Computed values

formula & symmetry & case & method & remark & result & measured \\
\hline
wurtzite lithium bromide & - & - & PET-OMAD-S (machine-learned potential) & - & bulk modulus B$_0$ 20 GPa & LiBr (Fm-3m): bulk modulus = 23.8 GPa \\
monoclinic Al5 As1 In2 P2 Sb4 & Cm, No. 8 & +1% axial strain in the [100] direction & GGA-PBEsol & - & a 18.57 Å; lattice parameter b 4.214 Å; lattice parameter c 10.38 Å; mass per unit volume 4.368 g/cm³; nearest-neighbor distance averaged over all atoms 2.526 Å; minimum first-shell coordination distance d$_{min}$ of P 2.401 Å & - \\
Br1 C2 I1 Sc2 & - & 2D slab & GGA-PBE & - & nearest-neighbor distance averaged over all atoms 2.113 Å; thickness between the outermost atoms 6.386 Å; a 3.656 Å; lattice parameter b 6.870 Å; average first-shell bond length around the Sc site 2.393 Å & - \\
tetragonal cadmium diarsenide & I4$_1$22, No. 98 & biaxial ε$_∥$ = +2%, (001) plane & r²SCAN & - & a 8.215 Å; lattice parameter c 4.644 Å; mass per unit volume 5.558 g/cm³; nearest-neighbor distance averaged over all atoms 2.546 Å; minimum first-shell coordination distance d$_{min}$ of As 2.446 Å; maximum first-shell As–neighbour separation r$_{max}$ 2.745 Å & unstrained CdAs2 (tetragonal, I4122): a = 7.95, c = 4.68 Å, density = 5.88 g/cm³ \\
tetragonal Cs2 F4 Ni1 & I4/mmm, No. 139 & - & PBE+U & - & calculated k-mesh bandgap (can be wider than the actual bandgap, values under 0.1 eV given as 0) 5.42 eV & - \\
tetragonal O1 Pb4 Sb2 & I4/mmm, No. 139 & - & GGA-PBEsol & - & mass per unit volume 9.365 g/cm³; nearest-neighbor distance averaged over all atoms 2.716 Å; a 4.870 Å; lattice parameter c 16.27 Å; average first-shell bond length around the Pb site 2.527 Å & - \\
monoclinic H2 O4 Y1 Yb1 & Pm, No. 6 & - & MACE-MPA-0 (machine-learned potential) & - & lowest zone-center optical phonon frequency (negative if imaginary) -149.1 cm⁻¹ & - \\
tetragonal Co1 Fe1 La2 O6 & P4/mmm, No. 123 & - & optB88-vdW & - & DOS within ~0.2 eV of E$_F$ 0.566 states/eV per atom; spin polarization around the Fermi energy -68.60 %; largest single-site spin moment (m$_{max}$) 2.838 μ_B & - \\
cubic ytterbium & Fm-3m, No. 225 & - & PET-OMat-S (machine-learned potential) & - & atomic volume 29.7 Å³ per atom & Yb (P63/mmc): volume = 41.63 Å³/atom (diffraction) \\
B20 RuGe & P2$_1$3, No. 198 & - & GW (G0W0 from PBE) & doubtful: the step to a band edge, which was taken from another method's bands, may not hold here & calculated E$_g$ 0.24 eV & band gap = 0.15 eV (B20 cubic, ceramic, electrical resistivity) \\
orthorhombic Al1 As4 Ga3 & Pmm2, No. 25 & biaxial ε$_∥$ = +2%, (100) plane & GGA-PBEsol & - & maximum first-shell Ga–neighbour separation r$_{max}$ 2.492 Å; strain along the (100) plane normal -1.030 % & - \\
SrMg2Sb2 & P-3m1 & - & GGA-PBE & - & atomic volume 30.8 Å³ per atom & volume = 29.96 Å³/atom (diffraction) \\
rhombohedral Lu1 Rb1 Se2 & R-3m, No. 166 & +1.5% axial strain in the [0001] direction & PW91 & - & calculated lowest direct bandgap 2.346 eV & - \\
orthorhombic Ba1 O2 S1 V1 & Pmm2, No. 25 & - & r²SCAN & - & magnetization M 0.20 μB per atom & - \\
AgMgAuSn & F-43m & at 4.5 GPa & SevenNet-0 (machine-learned potential) & - & atomic volume 18.9 Å³ per atom & - \\
orthorhombic Al4 As1 P3 & Amm2, No. 38 & biaxial ε$_∥$ = -1.2%, (001) plane & PW91 & - & atomic volume 21.2 Å³ per atom & - \\
Rb2NiTe2 & Immm & -1% uniaxial strain along [010] & r2SCAN+rVV10 & - & strain energy 0.343 meV per atom; uniaxial stress σ (positive in tension) -0.322 GPa & - \\
hexagonal Al1 Lu2 O6 Sc1 & P-6m2, No. 187 & - & GGA-PBEsol & - & Debye temperature Θ$_D$ from the average sound velocity 485.5 K & - \\
monoclinic As2 Br2 Pt1 Ta1 & Pm, No. 6 & - & MS2 & - & DOS within ~0.2 eV of E$_F$ 0.351 states/eV per atom & - \\
Sn3HfO8 & Pmmm & - & MACE-MPA-0 (machine-learned potential) & - & atomic volume 12.6 Å³ per atom & - \\
GaPNSb & P3m1 & - & GGA-PBEsol & - & calculated E$_g$ 0.00 eV & - \\
monoclinic Bi1 Ge2 Sb3 Te8 & Cm, No. 8 & - & GGA-PBEsol & - & ΔE$_f$ -0.03 eV atom⁻¹ & - \\
orthorhombic Co2 Si2 Ti1 V1 & Pmc2$_1$, No. 26 & +1.2% axial strain in the [001] direction & GGA-PBE & - & maximum first-shell Co–neighbour separation r$_{max}$ 2.839 Å; mean ε$_{trans}$ -0.333 % & - \\
hexagonal Ga2 Y1 & P6/mmm, No. 191 & - & WC & - & DOS within ~0.2 eV of E$_F$ 0.411 states/eV per atom; average band velocity magnitude at E$_F$ 6.389 10⁵ m/s & - \\
trigonal Al2 Mg1 O6 Sn1 & P-3m1, No. 164 & biaxial ε$_∥$ = -2%, (0001) plane & PBE+D3(BJ) & - & strain energy 10.03 meV per atom; avg. in-plane stress (+ = tension) -7.200 GPa & - \\
Ti4WC5 & R-3m & +1% uniaxial strain along [0001] & SevenNet-0 (machine-learned potential) & - & strain energy 0.839 meV per atom; uniaxial stress σ (positive in tension) 2.614 GPa & - \\
zinc-blende GaAs & F-43m & - & SevenNet-l3i5 (machine-learned potential) & without LO-TO splitting & top zone-centre optical mode 213 cm⁻¹ & highest zone-centre phonon = 269 cm⁻¹ (far-infrared ellipsometry) \\
hexagonal N1 V1 Zr2 & P6$_3$/mmc, No. 194 & - & GGA-PBE & - & DOS within ~0.2 eV of E$_F$ 0.970 states/eV per atom; spin polarization around the Fermi energy 28.49 %; largest single-site spin moment (m$_{max}$) 1.179 μ_B & - \\
monoclinic Li2 O11 V4 & C2/m, No. 12 & - & r²SCAN & - & calculated k-mesh bandgap (can be wider than the actual bandgap, values under 0.1 eV given as 0) 1.40 eV & - \\
S4 Sn1 Ti1 & - & 2D slab, in-plane strain: -1%, biaxial & PET-OMat-S (machine-learned potential) & - & strain energy 1.942 meV per atom; average in-plane stress σ$_{2D}$ (+ tensile, − compressive) -0.854 N/m & - \\
rutile nickel fluoride & P4$_2$/mnm, No. 136 & +3% biaxial strain parallel to (001), zero out-of-plane strain & GGA-PBEsol & doubtful & strain energy 12.23 meV per atom; avg. in-plane stress (+ = tension) 6.300 GPa & - \\
tetragonal O2 Se1 Zn1 Zr1 & P4/mmm, No. 123 & - & LDA & - & ΔE$_f$ -1.85 eV atom⁻¹ & - \\